DFT results

With SevenNet-l3i5 (machine-learned potential), we obtain for Ni3Fe2Co3 [Pm] a volume of 10.6 Å³ per atom. Calculations on 2H delafossite silver aluminate ((11-20)-plane biaxial strain: +2.4%) with DD-r2SCANH yield a computed energy band gap of 2.95 eV. Experiment gives unstrained AgAlO2 (Pna21) a band gap of 2.83 eV. Calculations on U2PdC2 [I4/mmm] with DFT-r2SCAN yield a density of states N(E) averaged over approximately E_F ± 0.2 eV of 0.974 states/eV per atom, a spin polarization near E_F of 60.50 % and a largest on-site spin moment of 1.370 μ_B. With DFT-r2SCAN, we obtain for VMoN2 [Pmma] a cell length a of 5.482 Å, a length of lattice vector b of 2.806 Å, a c-axis length of 4.858 Å, a ρ of 7.772 g cm⁻³ and an average distance from each atom to its closest neighbor of 2.103 Å. Calculations on Cd4BeS5 [I-4m2] with DFT-PBEsol (remark: doubtful) yield an ε_s of 9.9. Calculations on AgIn [Pm-3m] with DFT-PBEsol yield a density of states N(E) averaged over approximately E_F ± 0.2 eV of 0.392 states/eV per atom and a ⟨v_F⟩ of 11.75 10⁵ m/s. Calculations on La5P4Sb [C2/m] ((001)-plane biaxial strain: +0.5%) with DFT-PBEsol yield an E_strain of 0.546 meV per atom and a direction-averaged in-plane stress σ_ip (positive for tension) of 0.685 GPa. With PET-OMAD-S (machine-learned potential), we obtain for stannite Cu2ZnGeSe4 [I-42m] (+2% uniaxial strain along [110]) a volume of 21.5 Å³ per atom. Experimentally, unstrained Cu2ZnGeSe4 (I-42m) has a volume of 21.73 Å³/atom (diffraction). With SevenNet-l3i5 (machine-learned potential), we obtain for LaMn2 [Fd-3m] (remark: not the ground state) an isotropic aggregate V_P of 3.716 km/s, a polycrystalline shear wave velocity of 0.988 km/s and a θ_D from the mean sound velocity of 128.5 K. Calculations on Ti2MnCoSb2 [R3m] with SevenNet-0 (machine-learned potential) (remark: without LO-TO splitting) yield a highest phonon wavenumber at q = 0 (without LO–TO splitting) of 217 cm^-1. With HSE06+BSE, we obtain for beta-TaNO [P2_1/c] a refractive index at λ = 589 nm from the Bethe–Salpeter equation of 2.941. With SCAN+rVV10, we obtain for BaTaRhO6 [P312] an enthalpy of formation of -2.30 eV per atom.